DFT results

## Fr2CuAgTiTe4 (C222)
DFT (PBEsol) results
atomic volume: 33.5 Å³/atom

## CuGeAs₂ (#122)
DFT (PBEsol) results
atomic volume: 21.0 Å³/atom

## MgScTi (#156)
revTPSS results
atomic volume: 20.7 Å³/atom

## Zr₆CuP₂ (#189)
PET-OMat-S (machine-learned potential) results
atomic volume: 18.9 Å³/atom

## ordered In₀.₈Al₀.₂As (#119)
GAM results
atomic volume: 29.4 Å³/atom

## ZnAl₃ (#139)
DFT-LDA results
atomic volume: 15.4 Å³/atom

## ferroelectric LiNbO₃, -1.2% uniaxial strain along [0001]
DFT (PBEsol) results
atomic volume: 10.5 Å³/atom
observed: unstrained LiNbO3 (R3c): volume = 10.55 Å³/atom (diffraction)

## Ga₆AlAsSb₆ (#44), +1% uniaxial strain along [100]
HISS+SOC results
atomic volume: 27.6 Å³/atom

## MgSO₄ (#82)
HSE06 hybrid DFT results
atomic volume: 17.6 Å³/atom
observed: MgSO4 (Pnma): volume = 11.30 Å³/atom (4 K, diffraction)

## Cu₃AgIn₂ (#1)
PET-OMat-S (machine-learned potential) results
remark: doubtful
atomic volume: 16.5 Å³/atom

## Ba2BO3Br (P321)
DFT (PBEsol) results
atomic volume: 24.2 Å³/atom

## Al₆P₂AsSb₃ (#156)
r2SCAN meta-GGA results
atomic volume: 25.2 Å³/atom

## YRuIn₅ (#123)
MS1 results
atomic volume: 22.7 Å³/atom

## NaMoTl₂F₆ (#225), +2% biaxial strain in the (111) plane
r2SCAN meta-GGA results
atomic volume: 16.2 Å³/atom
observed: unstrained NaMoTl2F6 (Fm-3m): volume = 16.17 Å³/atom (diffraction)

## rocksalt NaBr, at 6 GPa
DFT-LDA results
atomic volume: 20.8 Å³/atom
observed: NaBr (Fm-3m) at ambient pressure: volume = 26.64 Å³/atom (diffraction)

## RbIO3 (Pmn21)
DFT (PBEsol) results
atomic volume: 18.0 Å³/atom
observed: RbIO3 (Pm-3m): volume = 18.47 Å³/atom (diffraction)